Simulation summary

| compound | symmetry | case | theory | remark | result | experiment |
|---|---|---|---|---|---|---|
| MgS₂Se₄Sr₅ | No. 12 | - | r2SCAN+D4 | - | mean electronic dielectric constant ε∞ 4.743; directionally averaged long-wavelength refractive index 2.178 | - |
| As₂Hg₃I₂ | No. 12 | - | vdW-DF2 | without LO-TO splitting | ω_max(Γ) 208 cm-1 | - |
| Mg₅SeTe₄ | No. 119 | -1% biaxial strain in the (001) plane | r2SCAN | - | calculated VBM–CBM gap 2.83 eV | - |
| CGe₃Si₂ | No. 156 | -0.5% biaxial strain in the (10-10) plane | GFN1-xTB (tight binding) | without LO-TO splitting | ω_max(Γ) 706 cm-1 | - |
| GeIn₂SnSr₃ | No. 44 | - | r2SCAN | - | lowest zone-center optical phonon frequency (negative if imaginary) 34.49 cm-1 | - |
| Ag₅Ca | No. 191 | - | MS-B86bl | - | volume 20.9 A^3/atom | - |
| alpha-tungsten diphosphide | - | +3% uniaxial strain along [100], other dimensions held | HSEsol | - | calculated VBM–CBM gap 0.00 eV | unstrained WP2 (Cmc21): band gap 0 eV (a metal, no gap) |
| K₂MgNa₂P₄Zn₃ | No. 42 | +1% uniaxial strain along [100] | r2SCAN | - | strain energy per atom 0.527 meV per atom; uniaxial stress (tension positive) 0.772 GPa | - |
| CuCd2GaSe4 | I-42m | - | r2SCAN | - | volume 25.2 A^3/atom | - |
| Hf2SnSe4Te2 | P3m1 | on the lattice of Hf2TiSe4Te2 | r2SCAN+D3(BJ) | - | calculated VBM–CBM gap 0.00 eV | - |
| barium zinc oxide | No. 63 | at 8 GPa | HSE06+BSE | - | refractive index at 589 nm including excitonic effects 2.104 | - |
| InN₄Sc₃ | No. 123 | - | LDA | - | calculated VBM–CBM gap 0.26 eV | - |
| Al₂GaP₃ | No. 44 | -1% uniaxial strain along [100] | PBEsol | without LO-TO splitting | ω_max(Γ) 442 cm-1 | - |
| lead metatantalate | No. 12 | - | HSE06 | - | calculated VBM–CBM gap 4.27 eV | - |
| ruthenium monoaluminide | No. 10 | - | HSE06 | - | calculated VBM–CBM gap 0.00 eV | RuAl (Pm-3m): band gap 0 eV (metallic, no gap) |
| Cu₂HfIr | No. 123 | - | vdW-DF3-opt2 | - | calculated VBM–CBM gap 0.00 eV | - |
| MgSn₃ | No. 139 | - | MS1 | - | heat of formation -0.06 eV atom⁻¹ | - |
| Mg2ZnSSe2 | Imm2 | - | PBEsol | - | calculated smallest direct gap 2.115 eV | - |
| PtSrZn₂ | No. 166 | on the lattice of SrPtAl2 | PBEsol | - | ρ0λ within the basal plane 10.70 10⁻¹⁶ Ω m²; ρ0 × λ (∥ c) 48.15 10⁻¹⁶ Ω m² | - |
| strontium hexafluoroplumbate(IV) | No. 225 | - | PBEsol | - | polycrystalline shear modulus in the Voigt-Reuss-Hill approximation 17.45 GPa; Hill-averaged Young's modulus 46.68 GPa; stiffness matrix element C11 128.6 GPa; stiffness matrix element C12 7.63 GPa; stiffness matrix element C44 4.90 GPa | - |
| LaMg₄ | No. 87 | - | PBEsol | - | volume 25.6 A^3/atom | - |
| YInCO | R-3m | - | SG4 | - | volume 15.4 A^3/atom | - |
| Al₅As₂BiP₂ | No. 160 | - | rVV10 | - | electronic density of states near the Fermi level (within about 0.2 eV) 0.085 states/eV per atom | - |
| La3ScO | Pm-3m | - | SevenNet-l3i5 (machine-learned potential) | - | polycrystalline shear modulus in the Voigt-Reuss-Hill approximation 19.20 GPa; Hill-averaged Young's modulus 52.18 GPa; stiffness matrix element C11 93.80 GPa; stiffness matrix element C12 45.48 GPa; stiffness matrix element C44 16.46 GPa; Poisson's ratio νH in the Hill approximation 0.359 | - |